SrCaAu2Zn in Imm2, #44, uniaxial [001] strain of +1% by r2SCAN → lattice parameter a 4.239 Å, length of lattice vector b 6.351 Å, lattice constant c 9.146 Å, mass density 7.917 g/cm^3, average nearest-neighbor distance 2.883 Å, minimum first-shell distance around Sr 3.182 Å
GaB3As3Sb in P3m1, #156 by r2SCAN → lattice parameter a 3.601 Å, lattice constant c 12.06 Å, mass density 5.501 g/cm^3, average nearest-neighbor distance 2.155 Å
Cd2Ge2AsP3 in C2, #5, uniaxial [100] strain of -2% by HSE06 → lattice parameter a 12.12 Å, length of lattice vector b 5.847 Å, lattice constant c 5.855 Å, mass density 4.860 g/cm^3, average nearest-neighbor distance 2.398 Å, minimum first-shell distance around As 2.425 Å
Al4TeSeS2 in R3m, at 2 GPa by r2SCAN+D3(BJ) → lattice parameter a 3.700 Å, lattice constant c 47.36 Å, mass density 3.360 g/cm^3, average nearest-neighbor distance 2.416 Å, minimum first-shell distance around Se 2.424 Å, maximum distance from Se to its first-shell neighbors 2.424 Å
Y2SeS in R3m, #160 by r2SCAN → lattice parameter a 3.908 Å, lattice constant c 20.62 Å, mass density 5.277 g/cm^3, average nearest-neighbor distance 2.771 Å, mean bond length at the Y site for 6-fold coordination 2.840 Å
TiPd2 in Immm by r2SCAN → lattice parameter a 3.079 Å, length of lattice vector b 3.422 Å, lattice constant c 8.642 Å, mass density 9.509 g/cm^3, average nearest-neighbor distance 2.675 Å
Sc8Zr2ZnHg in I4/mmm, #139, uniaxial [110] strain of -1% by r2SCAN → lattice parameter a 4.562 Å, lattice constant c 26.48 Å, mass density 4.870 g/cm^3, average nearest-neighbor distance 3.082 Å, minimum first-shell distance around Zn 2.963 Å, maximum distance from Zn to its first-shell neighbors 3.238 Å
Y2S3 in P-3m1, #164 by r2SCAN → lattice parameter a 4.335 Å, lattice constant c 7.223 Å, mass density 3.871 g/cm^3, average nearest-neighbor distance 2.725 Å; vs measured: Y2S3 (P21/m): density = 3.82 g/cm³
LiO in C2/m, #12, at a pressure of 3 GPa by PBEsol → lattice parameter a 5.548 Å, length of lattice vector b 3.456 Å, lattice constant c 3.847 Å, mass density 2.244 g/cm^3, average nearest-neighbor distance 1.716 Å, minimum first-shell distance around Li 1.929 Å; vs measured: LiO (P63/mmc) at ambient pressure: density = 2.31 g/cm³
tetragonal Cu2HgI4, uniaxial [001] strain of +1.5% by HSE06 → lattice parameter a 6.146 Å, lattice constant c 12.81 Å, mass density 5.736 g/cm^3, average nearest-neighbor distance 2.673 Å, minimum first-shell distance around I 2.645 Å, maximum distance from I to its first-shell neighbors 2.837 Å; vs measured: unstrained Cu2HgI4 (I-42m): a = 6.067, c = 12.227 Å (298 K, powder neutron diffraction), density = 6.009 g/cm³
Pb4CdTeSe4 in I4/m by r2SCAN → lattice parameter a 9.755 Å, lattice constant c 6.160 Å, mass density 7.845 g/cm^3, average nearest-neighbor distance 2.956 Å
CsKH2I4 in I422, #97, at a pressure of 1 GPa by HSE06 → lattice parameter a 8.105 Å, lattice constant c 8.957 Å, mass density 3.847 g/cm^3, average nearest-neighbor distance 2.365 Å, minimum first-shell distance around H 1.899 Å, maximum distance from H to its first-shell neighbors 1.899 Å
GaBP2 in P3m1, #156, biaxial ε_∥ = +3%, (0001) plane by HSE06 → lattice parameter a 3.610 Å, lattice constant c 11.76 Å, mass density 3.564 g/cm^3, average nearest-neighbor distance 2.120 Å, minimum first-shell distance around P 1.979 Å, maximum distance from P to its first-shell neighbors 2.359 Å
ottemannite Sn2S3 in Pnma, #62 by r2SCAN+rVV10 → lattice parameter a 8.971 Å, length of lattice vector b 3.760 Å, lattice constant c 14.08 Å, mass density 4.667 g/cm^3, average nearest-neighbor distance 2.558 Å, minimum first-shell distance around Sn 2.509 Å; vs measured: a = 8.878, b = 3.751, c = 14.02 Å (diffraction, on the paper's own axes), density = 4.87 g/cm³ (ottemannite, synthetic)
SnSi5 in I-4m2, #119, at a pressure of 1.5 GPa by r2SCAN → lattice parameter a 3.948 Å, lattice constant c 16.84 Å, mass density 3.278 g/cm^3, average nearest-neighbor distance 2.394 Å, minimum first-shell distance around Si 2.363 Å, maximum distance from Si to its first-shell neighbors 2.535 Å
AgCd2GaS4 in Pmn21 by r2SCAN → lattice parameter a 8.177 Å, length of lattice vector b 6.926 Å, lattice constant c 6.631 Å, mass density 4.693 g/cm^3, average nearest-neighbor distance 2.379 Å; vs measured: a = 8.139, b = 6.939, c = 6.601 Å (293 K, diffraction, on the paper's own axes), density = 4.7557 g/cm³ (orthorhombic, X-ray density)
TeO3 in R-3c by r2SCAN → lattice parameter a 4.936 Å, lattice constant c 13.06 Å, mass density 6.348 g/cm^3, average nearest-neighbor distance 1.914 Å, minimum first-shell distance around Te 1.914 Å, maximum distance from Te to its first-shell neighbors 1.914 Å; vs measured: a = 4.896, c = 13.022 Å (diffraction), density = 5.07 g/cm³
tetradymite-type Bi2Te2Se in R-3m by r2SCAN+D3(BJ) → lattice parameter a 4.302 Å, lattice constant c 30.83 Å, mass density 7.582 g/cm^3, average nearest-neighbor distance 3.051 Å, minimum first-shell distance around Bi 3.040 Å, maximum distance from Bi to its first-shell neighbors 3.095 Å; vs measured: a = 4.28, c = 29.86 Å (tetradymite type, hexagonal axes), density = 7.5 g/cm³ (kawazulite)
Nb2Mo2CN3 in P2/m, #10 by r2SCAN → lattice parameter a 5.104 Å, length of lattice vector b 2.945 Å, lattice constant c 5.518 Å, mass density 8.643 g/cm^3, average nearest-neighbor distance 2.178 Å, conventional unit cell angle β 90.44 deg
Zn4S3Te in R3m, #160 by r2SCAN → lattice parameter a 3.942 Å, lattice constant c 38.66 Å, mass density 4.646 g/cm^3, average nearest-neighbor distance 2.363 Å
CdGa4P4Se in R3m, #160 by HSE06 → lattice parameter a 3.916 Å, lattice constant c 49.21 Å, mass density 4.528 g/cm^3, average nearest-neighbor distance 2.397 Å, minimum first-shell distance around Ga 2.380 Å, maximum distance from Ga to its first-shell neighbors 2.423 Å
Be2Si2BiSb3 in C2, #5 by r2SCAN → lattice parameter a 13.12 Å, length of lattice vector b 5.852 Å, lattice constant c 5.871 Å, mass density 5.341 g/cm^3, average nearest-neighbor distance 2.492 Å, conventional unit cell angle β 116.5 deg
AsOF in Pna21, #33, uniaxial [001] strain of +3% by r2SCAN+D3(BJ) → lattice parameter a 5.905 Å, length of lattice vector b 7.719 Å, lattice constant c 4.456 Å, mass density 3.595 g/cm^3, average nearest-neighbor distance 1.769 Å, minimum first-shell distance around O 1.774 Å
PtIr2Cu3 in P-6m2, #187, biaxial ε_∥ = +0.75%, (0001) plane by r2SCAN → lattice parameter a 2.694 Å, lattice constant c 12.84 Å, mass density 15.84 g/cm^3, average nearest-neighbor distance 2.638 Å, minimum first-shell distance around Pt 2.672 Å, maximum distance from Pt to its first-shell neighbors 2.694 Å
GaAl2BN4 in I-42m, #121 by r2SCAN → lattice parameter a 4.245 Å, lattice constant c 8.304 Å, mass density 4.228 g/cm^3, average nearest-neighbor distance 1.726 Å, minimum first-shell distance around B 1.618 Å, maximum distance from B to its first-shell neighbors 1.618 Å
GaAlN2 in R3m by r2SCAN → lattice parameter a 3.137 Å, lattice constant c 15.37 Å, mass density 4.742 g/cm^3, average nearest-neighbor distance 1.902 Å, minimum first-shell distance around N 1.883 Å, maximum distance from N to its first-shell neighbors 1.961 Å
InBSb2 in P-4m2, #115, uniaxial [001] strain of +0.8% by PBEsol → lattice parameter a 4.042 Å, lattice constant c 6.221 Å, mass density 6.031 g/cm^3, average nearest-neighbor distance 2.464 Å, minimum first-shell distance around In 2.762 Å, maximum distance from In to its first-shell neighbors 2.762 Å
Ca2HfZrSb4 in P2/m, #10 by r2SCAN → lattice parameter a 7.316 Å, length of lattice vector b 4.216 Å, lattice constant c 7.692 Å, mass density 6.174 g/cm^3, average nearest-neighbor distance 2.990 Å, conventional unit cell angle β 108.4 deg
RbAg3Te2 in P-3m1, #164, biaxial ε_∥ = +0.8%, (0001) plane by r2SCAN → lattice parameter a 5.962 Å, lattice constant c 7.152 Å, mass density 5.009 g/cm^3, average nearest-neighbor distance 2.860 Å, minimum first-shell distance around Rb 3.764 Å, maximum distance from Rb to its first-shell neighbors 3.764 Å
LiTlCl2 in Cmcm, -1.5% biaxial strain in the (010) plane by r2SCAN → lattice parameter a 3.977 Å, length of lattice vector b 14.57 Å, lattice constant c 6.994 Å, mass density 4.624 g/cm^3, average nearest-neighbor distance 2.570 Å, minimum first-shell distance around Tl 3.243 Å
In6BiPt3 in Cm, #8 by r2SCAN (remark: doubtful: the cells may differ in a second way, such as a distortion that only some of them made, so their differences needn't come from the stated change) → lattice parameter a 13.47 Å, length of lattice vector b 4.623 Å, lattice constant c 8.049 Å, conventional unit cell angle β 105.6 deg
CdI2-type HfS2, at a pressure of 1.5 GPa by r2SCAN+D3(BJ) → lattice parameter a 3.598 Å, lattice constant c 5.703 Å, mass density 6.301 g/cm^3, average nearest-neighbor distance 2.526 Å, minimum first-shell distance around S 2.526 Å, maximum distance from S to its first-shell neighbors 2.526 Å; vs measured: HfS2 (hexagonal, P-3m1) at ambient pressure: a = 3.64 Å, density = 6 g/cm³